Simulation summary

GaInP2 (space group P3m1) was studied in PET-MAD-S 1.6 (machine-learned potential), where its volume equals 22.9 Å³/atom.
Within r²SCAN, 2H-SiGe (+2.4% biaxial strain in the (10-10) plane) is found to have a volume of 22.1 Å³/atom.
Within GFN1-xTB (tight binding), SiGe7 (space group Pmm2) is found to have a volume of 24.0 Å³/atom.
HfO2 (space group P42/nmc) was studied in PET-OMat-S (machine-learned potential), where its volume equals 11.2 Å³/atom. When HfO2 (P21/c) is measured, the volume is 11.53 Å³/atom (diffraction).
Within GGA-PBEsol, Al3CuNiCo (space group Cmcm) (at 3 GPa) is found to have a volume of 11.9 Å³/atom.
Within r2SCAN+D3(BJ), WMoSe4 (space group P-6m2) is found to have a volume of 20.5 Å³/atom.
InScZrC (space group P-6m2) was studied in PET-MAD-S 1.6 (machine-learned potential), where its volume equals 18.5 Å³/atom.
Within MACE-MPA-0 (machine-learned potential), TiTaWVC2 (space group Pm) (+1.5% uniaxial strain along [100]) is found to have a volume of 12.7 Å³/atom.
MoTiN2 (space group P3m1) (-4.5% biaxial strain in the (10-10) plane) was studied in GGA-PBEsol, where its volume equals 9.1 Å³/atom.
Within PET-MAD-S 1.6 (machine-learned potential), Hf3TaNb2C6 (space group P-3m1) (+2.4% biaxial strain in the (11-20) plane) is found to have a volume of 12.2 Å³/atom.
Within PBE+D3(BJ), Sn4S7Se (space group P3m1) is found to have a volume of 22.9 Å³/atom.
NbMoS4 (space group P-6m2) (-1% uniaxial strain along [1-100]) was studied in DFT-LDA, where its volume equals 17.5 Å³/atom.
Bi2O2Se (space group I4/mmm) (-1.5% uniaxial strain along [001]) was studied in GGA-PBE, where its volume equals 18.9 Å³/atom. Experimentally, unstrained Bi2O2Se (I4/mmm) has a volume of 18.49 Å³/atom (diffraction).
Within GGA-PBEsol, Hf3TiB4 (space group Cmmm) (at 3 GPa) is found to have a volume of 13.0 Å³/atom.
TiZrPb2O6 (space group Amm2) was studied in GGA-PBE, where its volume equals 14.4 Å³/atom.
Cu2GaAlO4 (space group P-3m1) was studied in GGA-PBE, where its volume equals 10.8 Å³/atom.
CoAs (space group Pnma) was studied in GGA-PBE, where its volume equals 13.6 Å³/atom. Experiment gives it a volume of 13.52 Å³/atom (diffraction).
SiH4 (space group Cmcm) was studied in DFT-LDA, where its volume equals 6.7 Å³/atom.
Within GGA-PBE, CdCrTe2 (space group R3m) is found to have a volume of 33.2 Å³/atom.
Within PET-MAD-S 1.6 (machine-learned potential), ZnHgSe2 (space group R3m) (+2.4% biaxial strain in the (11-20) plane) is found to have a volume of 26.8 Å³/atom.
Within PET-OMat-S (machine-learned potential), BaNi2GePb (space group I4mm) is found to have a volume of 22.8 Å³/atom.
Ti5Al2C3 (space group R-3m) was studied in GGA-PBE, where its volume equals 13.3 Å³/atom.
Within RPBE, rock-salt TiN (-2% biaxial strain in the (110) plane) is found to have a volume of 9.5 Å³/atom. As measured, unstrained TiN (Fm-3m) has a volume of 9.49 Å³/atom (diffraction).
Within PET-MAD-S 1.6 (machine-learned potential), TeMoO6 (space group P4/mmm) is found to have a volume of 13.6 Å³/atom.